## beta-plumbic oxide, +2.4% biaxial strain in the (100) plane
r2SCAN meta-GGA results
volume per atom: 14.2 A^3/atom
lab value: unstrained PbO2 (P42/mnm): volume = 13.88 Å³/atom (diffraction)

## InGa3Sb4 (Amm2)
r2SCAN0 results
calculated smallest valence-to-conduction band gap at the same k-point: 1.170 eV
lab value: Ga0.75In0.25Sb (alloy, F-43m): band gap = 0.5 eV (polycrystal, 300 K, electrical and optical)

## SrCuGe2 (R-3m, #166)
r2SCAN+rVV10 results
electronic density of states near the Fermi level (within about 0.2 eV): 0.281 states/eV per atom
Fermi velocity averaged over the Fermi surface: 7.613 10⁵ m/s

## Sc4C2SbTe (P-6m2)
DFT (PBEsol) results
lowest optical phonon frequency at Γ (imaginary shown as negative): 66.38 1/cm
300 K lattice-scattering resistivity in the basal plane: 20.49 μΩ·cm
electron-phonon coupling constant λ: 0.313
electronic mean free path ℓ at room temperature: 7.646 nm

## Sr2CuIn3 (Cm, #8)
HISS results
volume per atom: 27.8 A^3/atom

## ordered In0.5Al0.5Sb (P-4m2, #115)
mBEEF results
volume per atom: 32.0 A^3/atom

## CaSc2ZrO6 (R-3, #148)
SevenNet-0 (machine-learned potential) results
isotropic shear modulus μ (Hill approximation): 51.52 GPa
VRH-averaged elastic modulus E: 130.1 GPa
elastic constant C11: 246.4 GPa
elastic constant C12: 91.47 GPa
elastic constant C13: 35.43 GPa
elastic constant C33: 103.4 GPa

## V3Ir (Fm-3m, #225)
DFT (PBEsol) results
volume per atom: 13.0 A^3/atom
lab value: V3Ir (Pm-3n): volume = 13.70 Å³/atom (diffraction)

## ordered Sn0.2Ge0.1Si0.7 (R3m, #160)
DFT (PBEsol) results
volume per atom: 22.9 A^3/atom

## Zr2Ru3Sn (P-3m1)
r2SCAN-L results
calculated energy gap: 0.17 eV

## ordered Cs1.5K0.5AuP (Pm, #6)
HSE06 hybrid DFT results
remark: doubtful
electron effective mass m*: 0.39 m0

## ordered In1.5Al0.5O3 (P-6m2, #187)
DFT (PBEsol) results
remark: without LO-TO splitting
top zone-centre optical mode: 734 1/cm